{"formula": "SrMg2H6", "sg": "P4/mmm", "case": "at 4 GPa", "xc": "PBEsol", "theoretical smallest direct gap [eV]": 2.446}
{"formula": "MgSnO₃", "sg": "P2₁/m, No. 11", "case": "-2.4% uniaxial strain along [010]", "xc": "HSE06", "theoretical smallest direct gap [eV]": 4.301, "energy relative to the unstrained cell [meV/atom]": 5.559, "uniaxial stress, positive in tension [GPa]": -5.767}
{"formula": "MgCN₂", "sg": "R3̄m, No. 166", "xc": "DD-r²SCANH", "theoretical smallest direct gap [eV]": 7.270}
{"formula": "CaO₂", "sg": "Cmcm, No. 63", "case": "-3% biaxial strain in the (001) plane", "xc": "r2SCAN", "theoretical smallest direct gap [eV]": 3.529}
{"formula": "Ga₂AlBAs₄", "sg": "P4̄2m, No. 111", "xc": "HSE06", "theoretical smallest direct gap [eV]": 1.741, "hole mass (harmonic mean over directions) [m_e]": 0.206}
{"formula": "BaPtH₄", "sg": "Immm, No. 71", "xc": "HSE06", "theoretical smallest direct gap [eV]": 3.277}
{"formula": "BiSI", "sg": "P3m1", "expt.": "BiSI (Pnma): smallest direct gap 1.63 eV (room-temperature photoluminescence peak)", "xc": "r²SCAN0", "theoretical smallest direct gap [eV]": 3.526}
{"formula": "Cd₄PbS₃Se₂", "sg": "Imm2, No. 44", "xc": "HSE06", "theoretical smallest direct gap [eV]": 2.502}
{"formula": "MgTiF₆", "sg": "R3̄, No. 148", "xc": "r2SCAN", "theoretical smallest direct gap [eV]": 5.359}
{"formula": "RbLaTl₂Br₆", "sg": "R3, No. 146", "xc": "PBEsol", "theoretical smallest direct gap [eV]": 3.334}
{"formula": "tetragonal PbTiO₃", "sg": "P4mm, No. 99", "xc": "r²SCANh", "theoretical smallest direct gap [eV]": 3.837}
{"formula": "InGeSbS", "sg": "P3m1, No. 156", "xc": "CAM-B3LYP", "theoretical smallest direct gap [eV]": 3.118}
{"formula": "SrPtTeO6", "sg": "P312", "xc": "HSE06", "theoretical smallest direct gap [eV]": 4.119}
{"formula": "BaBeGeO₄", "sg": "Cm, No. 8", "xc": "r2SCAN", "theoretical smallest direct gap [eV]": 4.759}
{"formula": "ordered BeCd₀.₅Zn₀.₅Te₂", "sg": "P3m1, No. 156", "xc": "HISS+SOC", "theoretical smallest direct gap [eV]": 2.335, "hole mass (harmonic mean over directions) [m_e]": 0.314, "shear modulus (Hill average) [GPa]": 27.44, "Young's modulus (Hill average) [GPa]": 70.06, "elastic constant C11 [GPa]": 86.67, "elastic constant C12 [GPa]": 32.96}
{"formula": "Ga₃BP₄", "sg": "P4̄m2, No. 115", "xc": "PBEsol+D3", "theoretical smallest direct gap [eV]": 0.688}